Computed values

Within WC, α-elemental gadolinium is found to have an average vF of 1.740 10⁵ m/s and a maximum atom-resolved spin moment of 7.219 Bohr magnetons. When Gd (P63/mmc) is measured, the ordered moment is 6.44 μB (single crystal, for Gd, local 4f moment by spin density integration, below saturation at unstated measurement temperature, excludes conduction electron polarization, polarized neutron diffraction).
In substituting for Si (site 1 of 2) in SnGe3Si2N8 (Pm) (1 in 4) was studied in PBEsol, where its substitution energy equals 4.42 eV.
Within r2SCAN, the (111) surface of Cu (Fm-3m) (4.2 Å film) is found to have an electron work function of 4.75 eV. Experiment gives it a work function of 4.9 eV (fcc, (111) face, STM local work function spectroscopy).
A (11-20) slab of Cd2AsBr (P3m1, No. 156) (8.3 Å slab) was studied in PBE+D3(BJ), where its ionization potential equals 4.85 eV.
Within r2SCAN, a (001) slab of WGe (P213, No. 198) (10.0 Å slab) is found to have an electron work function of 4.42 eV.
Within Vashishta (force field), a (110) slab of cubic indium monophosphide (F-43m, No. 216) (8.3 Å slab) is found to have a γ_surf of 0.60 J m⁻². Measurements on it find a surface energy of 0.86 J/m² ((110) face, fracture surface energy).
Within PET-OMAD-S+D3(BJ) (machine-learned potential), rhombohedral Bi2Se3 (R-3m) is found to have a V/N of 26.6 Å³ per atom. Measurements on it find a volume of 28.38 Å³/atom (diffraction).
A (110) slab of LiBiI4 (Imma, No. 74) (9.4 Å slab) was studied in PBE, where its EA equals 4.39 eV.
Within revPBE+D3(BJ), a neutral antimony vacancy in CuPt-type Ga2AsSb (28-atom supercell) is found to have a DOS within ~0.4 eV of EF of 0.141 states/eV per atom.
Within PBE+D3, Sb substituting for Sn in AuCuSnBi (P3m1) (1 in 9) is found to have a DOS within ~0.4 eV of EF of 0.380 states/eV per atom.
A (001) slab of D1a WNi4 (5.3 Å slab) was studied in MACE-MPA-0 (machine-learned potential), where its γ_surf equals 3.00 J m⁻².
Zn6S4TeSe (R3, No. 146) was studied in SevenNet-0 (machine-learned potential), where its formation energy per atom equals -0.70 eV per atom.
Within PBE, Nb2WCrN2 (P4mm, No. 99) is found to have a DOS within ~0.2 eV of EF of 0.327 states/eV per atom, a VRH shear modulus G of 166.8 GPa, a modulus of elasticity (Hill average) of 420.8 GPa, an elastic stiffness coefficient c11 of 533.3 GPa, an elastic stiffness coefficient c12 of 224.6 GPa and an elastic stiffness coefficient c13 of 155.5 GPa.
Y4BiSb3 (Pm-3m, No. 221) was studied in PBE, where its V/N equals 30.3 Å³ per atom.
A (11-20) slab of aluminum(III) oxide (R3m, No. 160) (4.5 Å slab) was studied in HSE06@PBE, where its EA equals 3.02 eV. Measurements on Al2O3 (phase not stated) find an electron affinity of 1.92 eV.
Within HSE03, nitrogen at the oxygen position in rutile-type silicon(IV) oxide (x_N = 25%) is found to have a calculated largest energy gap near the Fermi level of 2.824 eV, a calculated energy gap between occupied and unoccupied states of 1.962 eV, a total magnetic moment per cell of 0.997 Bohr magnetons and a maximum atom-resolved spin moment of 0.605 Bohr magnetons. Measurements on undoped SiO2 (P42/mnm) find an optical gap of 8.75 eV (single crystal, 290 K, optical absorption threshold).
A (11-20) slab of InGa4Sb5 (R3m, No. 160) (8.9 Å slab) was studied in PBE, where its calculated bandgap equals 0.55 eV.
Within PET-OMat-S (machine-learned potential), the (100) surface of Si2CGe (Pmn21) (6.7 Å film) is found to have a γ_surf of 0.69 J m⁻².
Within MS2, a (001) slab of rock-salt zinc monoxide (Fm-3m, No. 225) (8.5 Å slab) is found to have an EA of 4.32 eV. As measured, ZnO (P63mc) has an electron affinity of 4.3 eV (quoted as conduction band energy).
Within r2SCAN, HgSnCO (R3m, No. 160) is found to have a lattice parameter a of 3.577 Å and a c of 18.04 Å.
wurtzite carborundum was studied in HSE06@PBE, where its calculated smallest direct gap equals 5.069 eV. In experiments on SiC (3C, F-43m), the smallest direct gap is 5.8 eV (X5v-X1c critical point transition, assigned with band calculation, reflectivity).
Within r2SCAN, a neutral germanium vacancy (next to 5 Ge, 4 Mo and 1 W) in WMo3Ge4Si4 (P4mm, No. 99) (24-atom supercell) is found to have an average outward displacement of the defect's nearest neighbors of -0.050 Å and a maximum atomic displacement in the host lattice of 0.184 Å.
Within PBE, a (100) slab of BiSi2TaO8 (I-4m2, No. 119) (6.9 Å slab) is found to have an average nearest-neighbor distance of 1.731 Å, a distance between the top and bottom atomic planes of the slab of 5.899 Å and a min. internuclear distance of 1.603 Å.
A neutral tungsten vacancy in WMoO4 (P-6m2, No. 187) (24-atom supercell) was studied in LDA, where its calculated largest energy gap near the Fermi level equals 0.372 eV and its calculated energy gap between occupied and unoccupied states equals 0.000 eV.